* Fr2PdH6 [Fm-3m]: optB86b-vdW energy of formation -0.21 eV per atom
* ScAl₂N₃ [Imm2]: PET-OMAD-S (machine-learned potential) energy of formation -1.50 eV per atom
* MgScZnPt [P4mm]: PBEsol energy of formation -0.66 eV per atom
* Li₂ZnBr₂Cl₂ [Cmm2]: LDA energy of formation -1.59 eV per atom
* CsTcF6 [Fm-3m]: rSCAN energy of formation -2.45 eV per atom
* Ag₂ZnSiS₂TeSe [Cm]: LDA energy of formation -0.36 eV per atom
* Ti₂W [Cmcm]: MACE-MPA-0 (machine-learned potential) energy of formation 0.12 eV per atom
* Y₃GaO [Pm3̄m]: LDA energy of formation -1.65 eV per atom
* GaB3PAs3 [Cm]: SCAN+rVV10 energy of formation -0.10 eV per atom
* ordered Ga₀.₂₅Al₀.₇₅As [P3̄m1]: MS-B86bl energy of formation -0.20 eV per atom
* ScZr₂N₂ [Immm]: r2SCAN-L (remark: doubtful: it includes the strain energy of another functional's geometry) energy of formation -1.56 eV per atom
* KNO2 [C2]: LDA energy of formation -1.19 eV per atom [expt.: KNO2 (phase not stated): formation enthalpy -88.5 kcal/mol (298 K)]
* Nb6As5P [P-62m]: MS0 energy of formation -0.77 eV per atom
* SiSe₂ [Pa3̄]: r2SCAN+D3(BJ) energy of formation -0.01 eV per atom [expt.: SiSe2 (Ibam): formation enthalpy -180 kJ/mol (298 K, thermochemical tables)]
* Sr₅Mg [R32]: r2SCAN energy of formation 0.07 eV per atom
* Y2Cu3Al [Cm]: optPBE-vdW (remark: doubtful: it includes the strain energy of another functional's geometry) energy of formation -0.36 eV per atom
* K₂PbSe₂O₈ [R3̄m]: LDA energy of formation -1.32 eV per atom
* Ag6TeO6 [R-3]: WC (remark: doubtful: it includes the strain energy of another functional's geometry) energy of formation -0.32 eV per atom
* ordered BaTe₀.₇₅Se₀.₂₅ [Pm3̄m]: HSE06 energy of formation -2.09 eV per atom
* TiNbO₄ [Cmmm]: r2SCAN energy of formation -3.04 eV per atom
* famatinite Cu3SbS4 [I-42m]: vdW-DF3-opt1 energy of formation -0.32 eV per atom [expt.: formation enthalpy -248 kJ/mol (powder, 298 K, EMF)]
* CaSn2S3 [P-3m1]: PBEsol energy of formation -1.00 eV per atom
* AgRb2GaF6 [P-3m1]: PBEsol energy of formation -2.38 eV per atom
* HfTaN [Cmmm]: optB86b-vdW (remark: doubtful: it includes the strain energy of another functional's geometry) energy of formation -1.15 eV per atom